Simulation summary

At the PET-OMat-S (machine-learned potential) level, the copper zinc lead sulfide Cu2ZnPbS4 (space group I-42m) shows a volume of 21.1 Å³ per atom. According to DFT-r2SCAN, NiAl4 intermetallic (space group I4/m) has a volume of 14.3 Å³ per atom. At the SOGGA level, Y2AsSb (space group P3m1) (under an applied pressure of 6 GPa) shows a volume of 24.5 Å³ per atom. At the DFT-PBEsol level, InAlSb2 (space group R3m) (+2% biaxial strain in the (0001) plane) shows a volume of 32.8 Å³ per atom. At the DFT-r2SCAN level, the lead tin zinc telluride PbSn2ZnTe4 (space group Pmm2) shows a volume of 32.0 Å³ per atom. According to PET-OMAD-S (machine-learned potential), TiHfCN (space group R3m) has a volume of 10.7 Å³ per atom. According to DFT-PBEsol, BaSbO3 (space group C2/m) has a volume of 15.1 Å³ per atom. At the MACE-MPA-0 (machine-learned potential) level, TaWMo4RuIr (space group Pmm2) shows a volume of 15.6 Å³ per atom. At the DFT-PBEsol level, CuCo3 intermetallic (space group P-6m2) shows a volume of 10.6 Å³ per atom. According to Stillinger-Weber (force field), the cadmium zinc telluride CdZn3Te4 (space group I-42m) has a volume of 29.7 Å³ per atom. According to SevenNet-0 (machine-learned potential), AuIn2Bi intermetallic (space group R3m) has a volume of 27.5 Å³ per atom. At the rigid-ion Morse (force field) level, the strontium calcium magnesium oxide SrCaMg4O6 (space group C2/m) ((001)-plane biaxial strain: +0.5%) shows a volume of 12.0 Å³ per atom. According to PET-MAD-S 1.6+D3(BJ) (machine-learned potential), the potassium oxide KO (space group Cmce) has a volume of 18.3 Å³ per atom. As measured, KO (Cmce) has a volume of 19.10 Å³/atom (diffraction). According to r2SCAN+D3(BJ)-ATM+SOC, C5H5FIN (space group P2_1/m) has a volume of 13.7 Å³ per atom. At the PET-OMat-S (machine-learned potential) level, PdPt6 intermetallic (space group C2/m) shows a volume of 15.6 Å³ per atom. At the MACE-MPA-0 (machine-learned potential) level, γ′-U2Mo shows a volume of 19.1 Å³ per atom.